Calculated properties

Na3TlI4 (Cmmm) was studied in PBEsol, where its bulk modulus B_0 equals 17 GPa. IrSn2 (I4/mcm) was studied in r2SCAN+rVV10, where its average volume per atom equals 19.6 Å^3/atom. Experimentally, IrSn2 (Fm-3m) has a volume of 21.22 Å³/atom (diffraction). Within MN15-L, AgAuH6K2 (I4/mmm) is found to have a m_h* (harmonic average over directions) of 0.364 m_0. Within SOGGA11, Hf2Te6Ti (C2/m) is found to have a DOS within ~0.2 eV of E_F of 0.314 states/eV per atom.